Ruddlesden-Popper O4Sr2Ti (space group I4/mmm), (001) plane strained biaxially by -2% by WC -> cell volume per atom 13.1 Å3/atom; vs observed: unstrained O4Sr2Ti (I4/mmm): volume = 13.58 Å³/atom (diffraction)